DFT results

* Zn3AgTh2 in Pmm2: r²SCAN+rVV10 V/N 21.5 Å^3/atom
* HoRbP2O7 in P2_1/c: r²SCAN+rVV10 V/N 15.6 Å^3/atom
* Cd2HgMgS4 in Pmn2_1: r²SCAN+rVV10 V/N 24.5 Å^3/atom
* Ba4GeAs4 in P-43n: r²SCAN+rVV10 V/N 33.4 Å^3/atom [measured: volume = 33.56 Å³/atom (diffraction)]
* GaSn16B7F56 in Cm: r²SCAN+rVV10 V/N 15.3 Å^3/atom
* La5O2NS4 in C2/m: r2SCAN meta-GGA V/N 22.2 Å^3/atom
* BeZr2Si in Amm2: r2SCAN meta-GGA V/N 17.1 Å^3/atom
* BiRu32Mg31P32 in Cm: DFT (PBEsol) V/N 14.6 Å^3/atom
* Mo3InTe3 in P6_3/m: r²SCAN+rVV10 V/N 25.4 Å^3/atom
* AlIn3P4 in I-42m: HSE06 hybrid DFT V/N 24.2 Å^3/atom
* MnWO4 in P2/c: r²SCAN+U+rVV10 V/N 11.5 Å^3/atom [measured: volume = 11.58 Å³/atom (diffraction)]
* BiAgO2 in P2_1/m: vdW-DF3-opt2 V/N 17.9 Å^3/atom